B2 IrAl, at a pressure of 6 GPa by r2SCAN → volume 13.1 Å³/atom
LaAuGe (#186), at a pressure of 1 GPa by r2SCAN → volume 23.6 Å³/atom; vs experiment: LaAuGe (P63mc) at ambient pressure: volume = 23.45 Å³/atom (diffraction)
ordered Cd₀.₅Zn₀.₅S₀.₅Se₀.₅ (#160) by PET-OMAD-S (machine-learned potential) → volume 23.5 Å³/atom
L12 ScGa₃, -1.5% (111) biaxial strain by PBEsol → volume 16.3 Å³/atom; vs experiment: unstrained ScGa3 (Pm-3m): volume = 17.17 Å³/atom (diffraction)
cubic BAs (F-43m), +0.8% uniaxial strain along [001] by PBEsol → volume 13.6 Å³/atom; vs experiment: unstrained BAs (F-43m): volume = 13.63 Å³/atom (diffraction)
rhombohedral KNbO3 (R3m) by PET-OMat-S (machine-learned potential) → volume 13.7 Å³/atom; vs experiment: KNbO3 (P4mm): volume = 12.98 Å³/atom (diffraction)
CaF2-type PtAl₂, at a pressure of 3 GPa by PET-OMat-S (machine-learned potential) → volume 17.2 Å³/atom; vs experiment: PtAl2 (Fm-3m) at ambient pressure: volume = 17.20 Å³/atom (diffraction)
B2 W₀.₅Mo₀.₅ by PBE → volume 16.0 Å³/atom
alpha-YC₂, at a pressure of 12 GPa by r2SCAN → volume 12.8 Å³/atom; vs experiment: YC2 (I4/mmm) at ambient pressure: volume = 13.95 Å³/atom (diffraction)
Sr2InTaO6 (I4/m) by PBEsol → volume 13.3 Å³/atom; vs experiment: volume = 13.68 Å³/atom (diffraction)
NaN3 (R-3m) by LDA → volume 13.4 Å³/atom
B1 YS by PBEsol → volume 20.3 Å³/atom; vs experiment: volume = 20.65 Å³/atom (diffraction)
Hf2TiC3 (P-3m1) by vdW-DF-cx → volume 11.6 Å³/atom
Sr₅Pb₃ (#139) by PBE → volume 38.9 Å³/atom
Li₂CaGeO₄ (#121) by PBEsol → volume 10.8 Å³/atom; vs experiment: volume = 10.89 Å³/atom (diffraction)
Mg₆BiAs₃ (#8) by PET-OMAD-S (machine-learned potential) → volume 22.8 Å³/atom
rock-salt HfC (Fm-3m), at 4 GPa by PET-OMAD-S (machine-learned potential) → volume 12.0 Å³/atom
LiHgP (F-43m) by LDA → volume 18.1 Å³/atom
CuAu-ordered In₀.₅Ga₀.₅Sb by rev-vdW-DF2 → volume 33.3 Å³/atom
zinc-blende BP (F-43m), +0.75% biaxial strain in the (110) plane by PBE → volume 11.9 Å³/atom; vs experiment: unstrained BP (F-43m): volume = 11.68 Å³/atom (diffraction)
hcp Y by r2SCAN → volume 33.5 Å³/atom; vs experiment: volume = 33.01 Å³/atom (diffraction)
YRh2Ge2 (I4/mmm) by PET-MAD-S 1.6 (machine-learned potential) → volume 17.4 Å³/atom; vs experiment: volume = 17.18 Å³/atom (diffraction)
L12 HfRh₃ by LDA → volume 14.4 Å³/atom; vs experiment: volume = 14.96 Å³/atom (diffraction)
Na₂Te (#225), at a pressure of 1.5 GPa by PBEsol → volume 29.6 Å³/atom; vs experiment: Na2Te (Fm-3m) at ambient pressure: volume = 32.42 Å³/atom (diffraction)
LaB6 (Pm-3m) by PBE → volume 10.2 Å³/atom; vs experiment: volume = 10.26 Å³/atom (diffraction)
KTaO₃ (#221), -4.5% [001] uniaxial strain by rVV10 → volume 12.6 Å³/atom; vs experiment: unstrained KTaO3 (Pm-3m): volume = 12.69 Å³/atom (298 K, diffraction)
MgGeN₂ (#122) by PBEsol → volume 11.8 Å³/atom
hcp Cd by PBE → volume 22.8 Å³/atom; vs experiment: volume = 21.59 Å³/atom (diffraction)
hexagonal TaB₂ by rSCAN → volume 9.1 Å³/atom; vs experiment: volume = 8.81 Å³/atom (diffraction)
ordered Ga₀.₅Al₀.₅N (#160) by MACE-MPA-0 (machine-learned potential) → volume 11.2 Å³/atom
Ti2GaC MAX phase (P63/mmc) by PBE → volume 13.8 Å³/atom
SrGaSnH (#156), -0.8% (0001) biaxial strain by MACE-MPA-0 (machine-learned potential) → volume 21.7 Å³/atom; vs experiment: unstrained SrGaSnH (P3m1): volume = 22.59 Å³/atom (diffraction)